Benchmark for cubic elpasolite Cs2KMnF6

Lattice constant a. In the lab it is 9.067 Å (single crystal, single-crystal X-ray diffraction). Calculations give 9.421 Å with revPBE, 9.202 Å with DFT (PBE), 9.028 Å with optB86b-vdW, 8.992 Å with DFT (PBEsol), 9.043 Å with vdW-DF-cx, 9.044 Å with rev-vdW-DF2, 9.307 Å with BLYP, 9.04 Å with rVV10, 9.208 Å with vdW-DF2, 9.029 Å with r2SCAN meta-GGA, 9.103 Å with AM05, 9.474 Å with RPBE, 9.245 Å with revPBE+D3 and 9.037 Å with optB88-vdW.